Simulation summary

Ca2Pd3Al4Ge (P-4m2), Sr substituting for Ca, 1 in 8 / HISS / DOS within ~0.4 eV of EF 0.345 states/eV per atom
Hf2Ta3Ge4 (P2_1/c) / HSEsol / DOS within ~0.4 eV of EF 0.302 states/eV per atom
Ca2Pt4CuGe3 (P-4m2) / DFT (PBEsol) / DOS within ~0.4 eV of EF 0.486 states/eV per atom
Al4Hf2ZrC6 (R3m), neutral carbon vacancy (VC) (site 3 of 6), 52-atom cell / HSE06 hybrid DFT / DOS within ~0.4 eV of EF 0.116 states/eV per atom
La6As2P3S (C2/m), neutral arsenic antisite on the phosphorus site (AsP) (site 2 of 2), 36-atom cell / HSE06 hybrid DFT / DOS within ~0.4 eV of EF 0.184 states/eV per atom
LaCrOSe2 (C2/m), platinum dopant on a chromium site (PtCr) (12-fold site), 1 in 6 / MS-PBEl / DOS within ~0.4 eV of EF 0.152 states/eV per atom / DOS spin polarization near EF 3.15 % / total magnetization of the cell 15.58 μ_B / largest local magnetic moment (spin contribution) 3.047 μ_B
Ca2TaPt3Ge4 (P-4m2) / DFT (PBEsol) / DOS within ~0.4 eV of EF 0.415 states/eV per atom
Mn4ZnN3 (P6_3/mmc), oxygen dopant on a nitrogen site (ON) (site 1 of 2), 16.7% O / r2SCAN meta-GGA / DOS within ~0.4 eV of EF 0.487 states/eV per atom / DOS spin polarization near EF 15.22 % / total magnetization of the cell 29.59 μ_B / largest local magnetic moment (spin contribution) 3.748 μ_B
Ti4O5 (I4/m), In substituting for Ti, 1 in 16 / HSE06 hybrid DFT / DOS within ~0.4 eV of EF 0.203 states/eV per atom
Ni3Fe (P4/nmm), Pd substituting for Ni (site 1 of 3), 16.7% Pd / MS-B86bl / DOS within ~0.4 eV of EF 1.019 states/eV per atom / DOS spin polarization near EF -65.01 % / total magnetization of the cell 9.318 μ_B / largest local magnetic moment (spin contribution) 2.741 μ_B
TaPd5 (P2/m) / r2SCAN meta-GGA / DOS within ~0.4 eV of EF 0.488 states/eV per atom
CeCo3B2 (P6/mmm) / r2SCAN+rVV10+SOC / DOS within ~0.4 eV of EF 0.685 states/eV per atom
Nb2Mn3Al (P6_3/mmc), hafnium dopant on a niobium site (HfNb), 1 in 12 / DFT (PBEsol) / DOS within ~0.4 eV of EF 1.170 states/eV per atom / DOS spin polarization near EF 36.63 % / total magnetization of the cell 9.296 μ_B / largest local magnetic moment (spin contribution) 0.743 μ_B
Sr2ZrAlO6 (I4/mmm), N substituting for O, 1 in 18 / DFT (PBEsol) / DOS within ~0.4 eV of EF 0.491 states/eV per atom
Ba2AuN2 (P-1), neutral barium vacancy (VBa), 30-atom cell / r2SCAN meta-GGA / DOS within ~0.4 eV of EF 0.542 states/eV per atom
Ca2MnIr4P3 (P-4m2), copper dopant on an iridium site (CuIr) (site 2 of 3), 25% Cu / HSE06 hybrid DFT (remark: not the ground state) / DOS within ~0.4 eV of EF 0.374 states/eV per atom / DOS spin polarization near EF -0.47 % / total magnetization of the cell 4.049 μ_B / largest local magnetic moment (spin contribution) 4.024 μ_B
La2Pd4AgGa3 (P-4m2) / HISS (remark: doubtful: the k-mesh, or the interpolation on it, may be too coarse) / DOS within ~0.4 eV of EF 0.431 states/eV per atom
Li2IrI6 (P-31m) / HSE06+D3(BJ) (remark: doubtful: the cells may be in different spin or electronic states, so their differences needn't come from the stated change) / DOS within ~0.4 eV of EF 0.496 states/eV per atom
Pd5Sn2 (Ibam) / r2SCAN+D3(BJ)-ATM / DOS within ~0.4 eV of EF 0.361 states/eV per atom
CoNi3GeSi3 (Pmm2), Ag substituting for Ni (10-fold site), 1 in 12 / BEEF-vdW / DOS within ~0.4 eV of EF 0.241 states/eV per atom
MnAu5Al (P4/mmm), zinc dopant on a manganese site (ZnMn), 1 in 4 / DFT (PBEsol) / DOS within ~0.4 eV of EF 0.361 states/eV per atom / DOS spin polarization near EF -5.86 % / total magnetization of the cell 4.314 μ_B / largest local magnetic moment (spin contribution) 4.235 μ_B
YPt6B2 (P-31m) / r2SCAN meta-GGA / DOS within ~0.4 eV of EF 0.298 states/eV per atom
HfTaSe2Te2 (P2/m), bismuth dopant on a hafnium site (BiHf), 1 in 4 / HISS / DOS within ~0.4 eV of EF 0.292 states/eV per atom
Ta2NbW3 (C2/m), molybdenum dopant on a tantalum site (MoTa) (site 2 of 3), 1 in 12 / HSE06 hybrid DFT / DOS within ~0.4 eV of EF 0.581 states/eV per atom
HfTi2N3 (P4/nmm), oxygen dopant on a nitrogen site (ON) (next to 6 Ti), 1 in 24 / HSE06 hybrid DFT / DOS within ~0.4 eV of EF 0.307 states/eV per atom
CsCl-type PdIn, rhodium dopant on an indium site (RhIn), 6.25% Rh / MS0 / DOS within ~0.4 eV of EF 0.341 states/eV per atom
YRhAu2 (I-4m2), neutral yttrium antisite on the gold site (YAu) (site 2 of 2), 32-atom cell / TASK / DOS within ~0.4 eV of EF 0.347 states/eV per atom
NbSn2S4Se2 (C2/m), neutral selenium vacancy (VSe), 27-atom cell / TASK / DOS within ~0.4 eV of EF 0.258 states/eV per atom
HfZr3N2 (Amm2) / HSE06 hybrid DFT / DOS within ~0.4 eV of EF 0.346 states/eV per atom
FeSn2 (Fmmm) / r2SCAN meta-GGA / DOS within ~0.4 eV of EF 0.366 states/eV per atom / largest local magnetic moment (spin contribution) 2.275 μ_B [lab value: FeSn2 (I4/mcm): ordered moment 1.7 μB (for Fe, 5 K, magnetic structure in MAGNDATA)]
YAgAl (P31m), neutral native aluminum interstitial (Al_i), 54-atom cell / HSE12s / DOS within ~0.4 eV of EF 0.448 states/eV per atom
Mg6ZnGa (C2/m), neutral magnesium antisite on the zinc site (MgZn), 32-atom cell / r2SCAN meta-GGA / DOS within ~0.4 eV of EF 0.360 states/eV per atom